1. TiPd2Sn in I4/mmm, (100) surface, 6.4 Å film: HSE06 calculated band gap 0.00 eV
2. Pt3Ni5 in P4/mmm, (110) surface, 9.4 Å film: HSE06 calculated band gap 0.00 eV
3. Bi2MgTe4 in R-3m, #166, two-dimensional structure, 2-layer stack: LDA calculated band gap 0.79 eV
4. Hf2V2C3 in C2/m, (001) surface, 14.9 Å film: PBEsol calculated band gap 0.00 eV
5. BiInS2 (010) surface in C2/m, #12, 3.7 Å slab: HSE06 calculated band gap 1.19 eV
6. SnNb2O6 in C2/m, #12: HSE06 (remark: doubtful: two programs disagree under PBEsol) calculated band gap 2.90 eV [lab value: SnNb2O6 (C2/c): band gap = 2.4 eV]
7. SrCaPt6Ga4 in P6/mmm: r2SCAN calculated band gap 0.00 eV
8. ordered HgS0.4Se0.6 in Cm, #8: BLYP+D3 calculated band gap 0.00 eV
9. KHO (010) surface in P21/c, #14, 9.8 Å slab: optB88-vdW calculated band gap 3.27 eV
10. Al2MoTi (010) surface in Imm2, #44, 12.6 Å slab: HSE06 calculated band gap 0.00 eV
11. RuZn3 in I4/mmm: LDA calculated band gap 0.00 eV
12. ReMoTaS6 in Cm, #8, two-dimensional structure, layer number N = 1: LDA calculated band gap 1.16 eV
13. RuW4Ta5 (110) surface in P4/mmm, #123, 9.0 Å slab: HSE06 calculated band gap 0.00 eV
14. HfY4N5 (110) surface in I4/m, #87, 16.0 Å slab: r2SCAN+SOC calculated band gap 0.00 eV
15. GaZn2Ti3 (100) surface in Cmmm, #65, 5.9 Å slab: r2SCAN calculated band gap 0.00 eV
16. Ba4SiCl4 (001) surface in C2/m, #12, 9.7 Å slab: HSE06 calculated band gap 1.02 eV
17. Al2In3P3As2 (100) surface in Imm2, #44, 8.2 Å slab: HSE06 calculated band gap 1.77 eV
18. PtMgBaGe2 (100) surface in I-4m2, #119, 4.4 Å slab: r2SCAN+SOC calculated band gap 0.00 eV
19. Co2LaBaO5 in P4/mmm, #123: HSE06 calculated band gap 0.00 eV
20. Zn3PtBa (010) surface in Cmc21, #36, 12.0 Å slab: HSE06 calculated band gap 0.00 eV
21. PtMo5Nb6 (001) surface in Immm, #71, 6.8 Å slab: r2SCAN calculated band gap 0.00 eV
22. GaNi4Zr2Sb in P-3m1, #164: mTASK calculated band gap 0.00 eV
23. MnS2 in P-3m1, #164, two-dimensional structure, 3-layer stack: LDA calculated band gap 0.00 eV [lab value: bulk MnS2 (Pa-3): band gap = 2.0 eV (approximate value quoted from Zhou et al.)]
24. PtRb4As2 in R-3m, #166: HSE06 calculated band gap 0.00 eV
25. NbTeSeI2 in C2/m, sheet, 1 layer: HSE06+D3 calculated band gap 1.95 eV
26. NiCs2Br5 (100) surface in I4mm, #107, 15.0 Å slab: HSE06 calculated band gap 1.02 eV
27. B6P5N in P-62m, #189: HSE06 calculated band gap 0.84 eV
28. NaCu4S4 in P-3m1: r2SCAN calculated band gap 0.00 eV
29. IrSn2Pb2 in Pnc2: vdW-DF2 calculated band gap 0.00 eV
30. AlPS4 in C2/m, sheet, 3 layers: BLYP+D3 calculated band gap 2.19 eV
31. Fe5Ni, (010) film, about 15 Å thick ({110} on the underlying cubic axes), with Mn for the outermost Fe: HSE06 calculated band gap 0.00 eV
32. Hg4Mg4SeSTe6 in Cm, #8: r2SCAN calculated band gap 0.00 eV